Calculated properties

GGA-PBEsol predicts that zinc telluride (ZnTe) in No. 136 (sheared by +4.5% between the [110] and [001] axes) has a theoretical band gap of 1.3 eV. Experimentally, unstrained ZnTe (cubic, F-43m) has a band gap of 2.26 eV (300 K).
LAK gives Fe2IrAl3 in P4/mmm (remark: doubtful: it includes the strain energy of another functional's geometry) an energy of formation of -0.3 eV per atom.
GGA-PBEsol predicts that Ba2Ru3O8 in C2/m (-2.4% biaxial strain in the (001) plane) has a volume of 14 Å³ per atom.
HSE gives stannite-type Cu$_2$HgSnSe$_4$ (-1% isotropic strain within the (001) plane) a theoretical band gap of 0.3 eV. In experiments on unstrained Cu2HgSnSe4 (stannite, I-42m), the band gap is 0.17 eV (300 K, direct).
mTASK gives SnF4 in C2/c (at 3 GPa) a theoretical band gap of 5.6 eV.
MACE-MPA-0 (machine-learned potential) predicts that PtPd$_5$As in No. 123 (+1.5% isotropic strain within the (001) plane) has an energy relative to the unstrained cell of 3.701 meV/atom and a mean in-plane stress, positive in tension of 2.406 GPa.
vdW-DF3-opt1 gives Cs$_2$KAsF$_6$ in No. 225 a shear modulus (Hill average) of 18.46 GPa, a Young's modulus (Hill average) of 47.94 GPa, an elastic constant C11 of 80.42 GPa, an elastic constant C12 of 19.18 GPa and an elastic constant C44 of 13.00 GPa.
HSE predicts that Sr2Cu2BiSb in P-4m2 has a theoretical smallest direct gap of 0.322 eV, a shear modulus (Hill average) of 14.20 GPa, a Young's modulus (Hill average) of 38.60 GPa, an elastic constant C11 of 66.78 GPa, an elastic constant C12 of 50.59 GPa and an elastic constant C13 of 19.87 GPa.
r2SCAN+SOC predicts that Ti$_3$Ru in No. 71 has a density of states within about 0.2 eV of the Fermi level of 1.002 states/eV per atom.
M11 predicts that ZnB2GeN4 in I-42m, tetragonal has a theoretical band gap of 9.5 eV.
N12-SX gives Bi$_2$SO$_6$ in No. 64 (remark: doubtful: the result may have an error that comes from the set-up or the analysis) an onset of strong absorption (10 per μm) of 3.059 eV.
HSE predicts that Nb$_2$Rh$_2$In in No. 139 (remark: doubtful: it relaxed to a cell whose proportions differ from the given one's by over 8%) has a volume of 17 Å³ per atom.
WC gives C15 TiCo2 in Fd-3m a density of states within about 0.2 eV of the Fermi level of 1.388 states/eV per atom.
r²SCAN gives Co$_2$Ni$_2$SnGe in No. 26 a net moment of 0.5 μB per atom.
PET-OMAD-S (machine-learned potential) gives Hg$_5$Al$_2$ in No. 15 a volume of 22 Å³ per atom.
HSE predicts that Ga8P7Sb in I-42m has a theoretical band gap of 1.9 eV.
GGA-PBEsol predicts that YIn2Ga2P5 in Immm has a theoretical band gap of 0.0 eV.
DFT-LDA predicts that CrRhPtPd in No. 99 has a theoretical band gap of 0.0 eV.
r2SCAN+D3(BJ) gives Mo2Re2SSe7 in Cm (-1.6% uniaxial strain along [001]) a longest distance from S to its first shell of neighbours of 2.399 Å and a mean transverse strain of 0.424 %.
GW (G0W0@r2SCAN) gives Ru$_2$SiGe in No. 4 (remark: doubtful) a theoretical smallest direct gap of 0.486 eV. When RuSi0.5Ge0.5 (alloy, P213) is measured, the band gap is 0.2 eV (electrical transport).
r²SCAN predicts that KLiZnO$_2$ in No. 12 (uniaxially strained by +2.4% along [001]) has a longest distance from O to its first shell of neighbours of 2.117 Å and a mean transverse strain of -0.505 %.
HSE predicts that Cs$_4$K$_2$SbP in No. 187 (uniaxially strained by -1% along [0001]) has a theoretical smallest direct gap of 0.861 eV, an energy relative to the unstrained cell of 0.274 meV/atom and a uniaxial stress, positive in tension of -0.189 GPa.
r2SCAN+D3(BJ) predicts that C$_{23}$H$_6$F$_{10}$O$_2$S$_2$ in No. 2 (pressurized to 2 GPa) has a volume of 10 Å³ per atom. In the lab, C23H6F10O2S2 (P-1) at ambient pressure shows a volume of 12.06 Å³/atom (293 K, diffraction).
r2SCAN+D3(BJ) predicts that silicon diselenide (SiSe$_2$) in No. 164 (+0.75% isotropic strain within the (0001) plane) has a volume of 22 Å³ per atom. In the lab, unstrained SiSe2 (Ibam) shows a volume of 28.28 Å³/atom (diffraction).